DFT results

| crystal | symmetry | system | theory | calculated bandgap [eV] | observed |
|---|---|---|---|---|---|
| Cs<sub>2</sub>ThIBr<sub>5</sub> | #8 | - | LC-ωPBE | 9.9 | - |
| Rb2RuO2Cl4 | I4/mmm | - | evGW@r2SCAN | 5.2 | - |
| Sc<sub>2</sub>TiN (scandium titanium nitride) | #71 | using the Sc<sub>2</sub>ZrN cell parameters | HSE06 hybrid DFT | 0.0 | - |
| RuCoPbO<sub>6</sub> (ruthenium cobalt lead oxide) | #149 | under an applied pressure of 8 GPa | PBEsol+DMFT | 0.7 | - |
| CsNaMg<sub>2</sub>As<sub>2</sub> (cesium sodium magnesium arsenide) | #99 | - | HSE06 hybrid DFT | 1.4 | - |
| zircon-type LuPO<sub>4</sub> | - | under an applied pressure of 6 GPa | r2SCAN meta-GGA | 7.2 | LuPO4 (I41/amd) at ambient pressure: band gap 8.27 eV (approximate) |
| rock-salt AlN | - | - | DFT-LDA | 4.5 | AlN (wurtzite, P63mc): band gap 6.2 eV (300 K, direct) |
| Pt<sub>2</sub>AlGe (platinum aluminum germanide) | #26 | - | HSE06 hybrid DFT | 0.0 | - |
| wurtzite InAs | P63mc | - | HSE06 hybrid DFT | 0.5 | InAs (wurtzite, P63mc): band gap 0.44 eV (nanostructure, 300 K, polarized photocurrent spectroscopy) |
| ordered LiMg<sub>0.5</sub>Zn<sub>0.5</sub> | #225 | - | DFT-LDA | 0.0 | - |
| Th<sub>2</sub>NAsO | #156 | - | HSE06 hybrid DFT | 1.5 | - |
| Al<sub>2</sub>GeTe | #122 | [100]–[001] shear strain: +2.25% | SCAN | 1.2 | - |
| InSCl | P3m1 | - | HSE06+D3 | 3.1 | - |
| MgAu2SiSSe3 | Cm | - | HSE12 | 1.4 | - |
| Si | #12 | under an applied pressure of 1 GPa | HSE06 hybrid DFT | 0.8 | Si (cubic, Fd-3m) at ambient pressure: band gap 1.11 eV |
| gray As | - | uniaxially strained by -2% along [11-20] | rVV10 | 0.0 | unstrained As (Cmce): band gap 0.29 eV (quoted from a scanning tunnelling study) |
| Sc<sub>2</sub>Au<sub>3</sub>In<sub>2</sub> intermetallic | #166 | using the Sc<sub>2</sub>Rh<sub>3</sub>In<sub>2</sub> cell parameters | HSE12s | 0.0 | - |
| Zr3Rh2PdAl3 | P-62m | - | PBEsol+DMFT | 0.0 | - |
| CuIn2AsSe2 | I-4m2 | +3% biaxial strain in the (001) plane | BEEF-vdW | 0.0 | - |
| Ta2Mo | C2/m | - | LDA (VWN) | 0.0 | - |
| Rb2Li2MgZnSe4 | C222 | - | SCAN+rVV10 | 2.8 | - |
| RbLiMgS2 | I-4m2 | - | r2SCAN meta-GGA | 3.9 | - |
| D019 Ni<sub>3</sub>Sn | - | (10-10) in-plane biaxial strain of -0.8% | HSE06 hybrid DFT | 0.0 | unstrained Ni3Sn (P63/mmc): band gap 0 eV (metallic, no gap) |
| GaAlO<sub>3</sub> (gallium aluminum oxide) | #11 | using the ScAlO<sub>3</sub> cell parameters | HSE06 hybrid DFT | 4.3 | GaAlO3 (alloy, R-3c): band gap 6.45 eV (film, XPS energy-loss onset) |